formula & space group & system & experiment & functional & remark & result \\
\hline
cubic TiNi$_4$Cu & No. 216 & neutral Cu vacancy, 24-atom cell & - & PBEsol+DMFT & - & max. long-lived d moment (PM state) 0.099 μB; largest instantaneous d-electron local moment 1.629 μB \\
BaSrSb2H2 & P1 & - & - & DFT-PBEsol & - & a-axis length 5.236 angstrom; b-axis lattice constant 5.236 angstrom; c lattice constant 6.480 angstrom; ρ 4.984 g/cm3; nearest-neighbor distance averaged over all atoms 2.133 angstrom; Ba–neighbour distance averaged over the 2 closest atoms 2.793 angstrom \\
monoclinic ZrGe$_3$O$_8$ & No. 3 & - & - & DFT-HSE06 & - & ρ 6.130 g/cm3; nearest-neighbor distance averaged over all atoms 1.868 angstrom; a-axis length 4.544 angstrom; b-axis lattice constant 5.341 angstrom; c lattice constant 4.887 angstrom; β angle of the conventional unit cell 93.19 ° \\
trigonal Rh$_3$NiAl$_6$ & No. 156 & (11-20) surface, 6.2 Å film & - & DFT-r2SCAN & - & electron work function 4.70 eV \\
Sc4NiCu2Ga & R-3m & (11-20) surface, 4.5 Å film & - & DFT-HSE06 & - & calculated VBM–CBM gap 0.00 eV \\
zircon-type gadolinium orthovanadate & - & Sr substitutional on Gd, 1 in 6 & - & DFT-r2SCAN & - & calculated widest gap in the density of states around E$_F$ 3.268 eV; calculated electronic gap between occupied and empty levels 0.000 eV \\
Ga7P4As2Sb & Cm & neutral Ga vacancy (site 7 of 7), 42-atom cell & - & DFT-r2SCAN & doubtful: the moment doesn't fit the electron count, so bands are partly filled on this k-mesh & calculated widest gap in the density of states around E$_F$ 0.430 eV; calculated electronic gap between occupied and empty levels 0.000 eV \\
RbCrVCl$_6$ & - & film, in (11-20) orientation,, about 9 Å thick, with Br for the outermost Cl & - & DFT-PBEsol & - & nearest-neighbor distance averaged over all atoms 2.456 angstrom; thickness d from the bottommost to the topmost atom 9.201 angstrom; d$_{NN}$ between a substituted site and the rest of the film 2.393 angstrom \\
trigonal Cd$_2$ZnSe$_3$ & No. 156 & (11-20) surface, 6.3 Å film & - & r2SCAN+rVV10 & - & surface energy σ 0.49 J/m2 \\
monoclinic In$_3$Al$_2$NP$_4$ & No. 8 & (010) surface, 5.9 Å film & - & HSE12+SOC & - & calculated minimum direct band gap 1.918 eV \\
Ba2InSnAs & P21/m & - & - & DFT-r2SCAN & - & atomic volume 38.3 Å^3/atom \\
cubic Ra$_2$ZnTeO$_6$ & No. 225 & Cu substitutional on Zn, 1 in 4 & - & DFT-PBEsol & - & calculated electronic gap between occupied and empty levels 0.000 eV \\
BiSeI & P21/m & sheet, 1 layer & BiSeI (Pnma): electron affinity 4.1 eV (film, UPS ionisation energy minus the measured optical gap) & LAK & - & E$_{vac}$ − E$_{CBM}$ 4.24 eV \\
orthorhombic Cr$_4$AlB$_6$ & No. 65 & Ge substitutional on Al, 1 in 4 & - & r2SCAN+rVV10 & - & DOS within ~0.4 eV of E$_F$ 0.458 states/eV per atom \\
tetragonal YCo$_2$Ge$_2$ & No. 129 & - & - & DFT-HSE06 & doubtful: it includes the strain energy of another functional's geometry & formation energy from the elements -0.37 eV per atom \\
BaRu$_2$As$_2$ & - & film, in (101) orientation,, about 8 Å thick (on the ordered crystal's own axes), with P for the outermost As & - & DFT (LDA) & - & calculated VBM–CBM gap 0.00 eV \\
MgSnP & - & film, in (100) orientation,, about 9 Å thick (on the ordered crystal's own axes), with Ca for the outermost Mg & - & DFT-PBEsol & - & calculated VBM–CBM gap 0.00 eV \\
hexagonal La$_3$CuSnS$_7$ & No. 173 & Se substitutional on S (site 3 of 3), 1 in 28 & - & HLE17 & - & calculated widest gap in the density of states around E$_F$ 1.296 eV; calculated electronic gap between occupied and empty levels 1.296 eV \\
VMo2S4 & P-1 & W substituting for Mo, 1 in 8 & - & DFT-r2SCAN & doubtful: it includes the strain energy of another functional's geometry & substitutional energy 0.22 eV \\
tetragonal Y$_5$Ag & No. 123 & - & - & HSEsol & - & atomic volume 29.6 Å^3/atom \\
orthorhombic CaYZn$_4$ & No. 71 & (100) surface, 4.4 Å film & - & DFT-PBEsol & - & DOS within ~0.2 eV of E$_F$ 0.901 states/eV per atom \\
monoclinic Ca$_4$MnHgO$_6$ & No. 12 & - & - & r2SCAN+rVV10 & doubtful & directional harmonic mean hole mass ⟨1/m$_h$*⟩⁻¹ 2.686 m_e \\
CuGa2Te4 & I-42m & neutral Cu vacancy, 35-atom cell & - & DFT-HSE06 & - & DOS within ~0.4 eV of E$_F$ 0.292 states/eV per atom \\
Mg4Zn4S5Se3 & P3m1 & P substituting for Se (site 3 of 3), 1 in 9 & - & DFT-PBEsol & doubtful: the moment doesn't fit the electron count, so bands are partly filled on this k-mesh & net μ$_{spin}$ per cell 0.529 μB; maximum atom-resolved spin moment 0.213 μB \\
RbLiSe & P4/nmm & - & - & DFT-PBEsol & - & formation energy from the elements -1.20 eV per atom \\
trigonal TiP$_2$O$_6$F$_2$ & No. 147 & Si substitutional on P, 1 in 6 & - & HSE06+D3(BJ) & doubtful: it includes the strain energy of another functional's geometry & substitutional energy 1.94 eV \\
monoclinic Hf$_2$NbSnS$_8$ & No. 10 & 2D sheet, 2 layers & - & r2SCAN+D3(BJ)-ATM+SOC & - & DOS within ~0.2 eV of E$_F$ 0.265 states/eV per atom \\
hexagonal TiVC$_2$ & No. 194 & (11-20) surface, 6.0 Å film & - & HSEsol & doubtful: it includes the strain energy of another functional's geometry & surface energy σ 3.56 J/m2 \\
Ti4N3 & R-3m & - & - & DFT-r2SCAN & - & formation energy from the elements -1.76 eV per atom \\
tetragonal K$_4$SrCd$_3$Bi$_4$ & No. 121 & - & - & DFT-r2SCAN & - & m$_e$* 0.06 m_e \\
Ga$_2$PAs & - & film, in (0001) orientation,, about 13 Å thick & - & DFT-HSE06 & - & electron work function 4.14 eV \\
monoclinic wolframite scandium orthoniobate & - & - & - & DFT-r2SCAN & - & formation energy from the elements -3.37 eV per atom \\